DFT results

We ran GGA-PBEsol on La4Os4AlGa (C2) and found that its mean radius of the first coordination shell around the osmium site is 2.843 angstrom.
When Ga3Al5N7Sb (P3m1) is calculated with PET-MAD-S 1.6 (machine-learned potential), the elastic stiffness c44 is 7.11 GPa and the Hill-averaged Poisson ratio is 0.356.
We ran TASK on CaGe2S3 (I4/mmm) (on the lattice of CaSn2S3) and found that its calculated bandgap is 1.3 eV.
We ran MACE-MPA-0 (machine-learned potential) on Hf7Co6 (R-3m) (remark: without LO-TO splitting) and found that its highest-frequency Γ mode without LO–TO splitting is 209 1/cm.
We ran GGA-PBEsol on Ca3YNP2 (Immm) (+0.75% uniaxial strain along [001]) and found that its conduction-band effective mass is 0.24 m_0.
We ran r²SCAN on Ag5FBr4 (I4/mmm) and found that its average volume per atom is 24 Å3/atom.
In the lab, Sb2Se2Te (R3m) shows a volume of 28.79 Å³/atom (diffraction). When Sb₂Se₂Te (No. 166) is calculated with MACE-MPA-0+D3(BJ) (machine-learned potential), the average volume per atom is 28 Å3/atom.
When Pb₃SrTa₂O₉ (No. 164) (using the Ba₃SrTa₂O₉ cell parameters) is calculated with HSE, the calculated direct band gap is 3.794 eV.
When CdTiSi₂O₇ (No. 5) is calculated with HSE (remark: doubtful: it includes the strain energy of another functional's geometry), the enthalpy of formation is -2.7 eV per atom.
When HfPtAu₇ (No. 44) is calculated with r²SCAN, the density ρ is 18.36 g/cm^3, the average nearest-neighbor distance is 2.808 angstrom, the unit-cell parameter a is 4.161 angstrom, the length of lattice vector b is 8.632 angstrom, the lattice parameter c is 8.823 angstrom and the average distance from the Hf site to its 12 nearest neighbors is 2.893 angstrom.
When V3B4 (Immm) at ambient pressure is measured, the volume is 8.62 Å³/atom (295 K, diffraction). When V3B4 (Immm) (at 4 GPa) is calculated with GGA-PBEsol, the average volume per atom is 8 Å3/atom.
We ran MS0 on AgSc2AsSe2 (I-4m2) and found that its conduction-band effective mass is 1.15 m_0.
We ran LDA (VWN) on rhodium monoarsenide (No. 194) (using the CoAs cell parameters) and found that its electronic DOS in a window of about ±0.2 eV centered on the Fermi energy is 0.437 states/eV per atom and its average Fermi velocity is 7.467 10⁵ m/s.
We ran rev-vdW-DF2 on As4SeO7 (P-1) and found that its orientationally averaged effective hole mass (harmonic average) is 1.736 m_0.
When WAs (No. 63) is calculated with GGA-PBEsol, the electronic DOS in a window of about ±0.4 eV centered on the Fermi energy is 0.565 states/eV per atom, the Hill-averaged shear modulus G_H is 85.12 GPa, the Hill Young's modulus E_H is 225.9 GPa, the Hill-averaged Poisson ratio is 0.327, the longitudinal wave speed c_L in a polycrystal is 4.902 km/s and the transverse sound velocity v_t of the polycrystalline aggregate is 2.486 km/s.
We ran rev-vdW-DF2 on La₂CAt₂ (No. 164) and found that its calculated bandgap is 0.3 eV.